Simulation summary

Compound  Symmetry  Case  Theory  Remark  Result  observed
Pb3Se2Te  Immm  -2.4% uniaxial strain along [010]  PET-OMat-S (machine-learned potential)  -  elastic strain energy 6.178 meV/atom; longitudinal stress in uniaxial tension (+) or compression (−) -2.724 GPa  -
As4Ba3Sn2  P21/c  -  DFT (PBEsol)  -  electron effective mass m* 0.54 m_e  -
Co4SiGe3  R3  +3% biaxial strain in the (0001) plane  DFT (PBE)  -  cell parameter a 6.698 Å; unit-cell edge length c 7.752 Å; density 7.968 g/cm³; mean distance to the closest neighbouring atom 2.348 Å; distance from germanium to the closest atom in its first coordination shell 2.410 Å; largest Ge–ligand distance in the first coordination shell 2.963 Å  -
BaBiNaNbO6  F-43m  at 4 GPa  DFT (PBE)  -  DOS near EF (about ±0.2 eV) 0.177 states/eV per atom  -
Ga3InTe4  P3m1  -  PBE+D3(BJ)  -  V/N 31.0 Å³ per atom  -
defect chalcopyrite In2Te4Zn  -  -  DFT (PBE)  -  V/N 35.2 Å³ per atom  -
O3PbZr  P4mm  -  AM05  doubtful: it includes the strain energy of another functional's geometry  formation energy -2.44 eV atom⁻¹  -
B1 CdSe  -  -  DFT (PBE)  -  V/N 23.7 Å³ per atom  CdSe (P63mc): volume = 28.05 Å³/atom (diffraction)
Li2Se4SnZn  I-4  +1% biaxial strain in the (001) plane  optB88-vdW  -  electron effective mass m* 0.25 m_e  -
GaIn3P4  Cmmm  -  DFT (PBE)  doubtful: it includes the strain energy of another functional's geometry  formation energy 0.03 eV atom⁻¹  -
Mg2ZnCl6  C2/m  +1% biaxial strain in the (100) plane  PBE+D3(BJ)  -  largest Mg–ligand distance in the first coordination shell 2.506 Å; strain along the (100) plane normal -0.550 %  -
AsIn4PSb2  R3m  +2% biaxial strain in the (0001) plane  r2SCAN+rVV10  -  calculated VBM–CBM gap 0.00 eV  -
Pt3Hg  Pm-3m  -0.8% biaxial strain in the (111) plane  DFT (PBEsol)  without LO-TO splitting  highest-frequency Γ mode without LO–TO splitting 180 cm⁻¹  -
CuPt-ordered AlAs2Ga  R3m  +2.4% uniaxial strain along [0001]  DFT (PBEsol)  -  cell parameter a 4.004 Å; unit-cell edge length c 20.17 Å; density 4.386 g/cm³; mean distance to the closest neighbouring atom 2.468 Å; distance from gallium to the closest atom in its first coordination shell 2.471 Å; largest Ga–ligand distance in the first coordination shell 2.499 Å  -
FMn7NaO7  P3m1  +1.6% uniaxial strain along [0001], other dimensions held  DFT (PBEsol)  not the ground state  net spin moment 2.19 μ_B/atom  -
Pb2SSe  Pmm2  -  r2SCAN meta-GGA  doubtful  directional harmonic mean hole mass ⟨1/mh*⟩⁻¹ 0.144 m_e  -